{"compound": "monoclinic RbSc5Te8", "space_group": "C2/m", "system": "+2% [100] uniaxial strain", "method": "r2SCAN0", "calculated band gap [eV]": 1.99}
{"compound": "cubic Li3VTe4", "space_group": "P-43m", "method": "HSE", "formation enthalpy [eV per atom]": -0.73}
{"compound": "WB4", "space_group": "Immm", "system": "+1.12% shear strain between [100] and [010]", "method": "HISS+SOC", "DOS near EF (about ±0.2 eV) [states/eV per atom]": 0.056, "strain energy per atom [meV atom⁻¹]": 1.029, "τ_shear [GPa]": 3.598}
{"compound": "NaTiSe4", "space_group": "P21/c", "system": "+1% biaxial strain in the (010) plane", "method": "HSE", "calculated direct band gap [eV]": 1.775, "strain energy per atom [meV atom⁻¹]": 0.838, "avg. in-plane stress (+ = tension) [GPa]": 0.533}
{"compound": "CO2 phase III", "system": "+2.25% isotropic strain within the (010) plane", "method": "PET-MAD-S 1.6+D3(BJ) (machine-learned potential)", "atomic volume [A^3/atom]": 14.5, "measured": "unstrained CO2 (Pa-3): volume 14.82 Å³/atom (150 K, diffraction)"}
{"compound": "tetragonal Hf3FeRh2", "space_group": "P4/mmm", "method": "MS2", "remark": "doubtful: it includes the strain energy of another functional's geometry", "formation enthalpy [eV per atom]": -0.70}
{"compound": "cubic TaRuNi4", "space_group": "F-43m", "method": "GGA-PBEsol", "DOS near EF (about ±0.2 eV) [states/eV per atom]": 1.105, "DOS spin polarization near EF [%]": 0.08, "GH [GPa]": 129.4, "Hill Young's modulus EH [GPa]": 334.3, "C11 [GPa]": 431.4, "C12 [GPa]": 185.6}
{"compound": "pyrite-type GeN2", "space_group": "Pa-3", "system": "-3% [111] uniaxial strain", "method": "PBEsol+D3(BJ)", "conduction-band effective mass [m_0]": 0.44}
{"compound": "orthorhombic CaZn", "space_group": "Pnma", "method": "HSE", "formation enthalpy [eV per atom]": -0.21}
{"compound": "orthorhombic Ta3W2Ru3", "space_group": "Imm2", "method": "GGA-PBEsol", "formation enthalpy [eV per atom]": 0.00}
{"compound": "rhombohedral Ta6Al7", "space_group": "R-3m", "system": "-3% [11-20] uniaxial strain", "method": "EAM (force field)", "atomic volume [A^3/atom]": 17.4}
{"compound": "KYNi6O8", "space_group": "R-3", "method": "r²SCAN", "highest spin magnetic moment among all atomic sites [μ_B]": 0.090}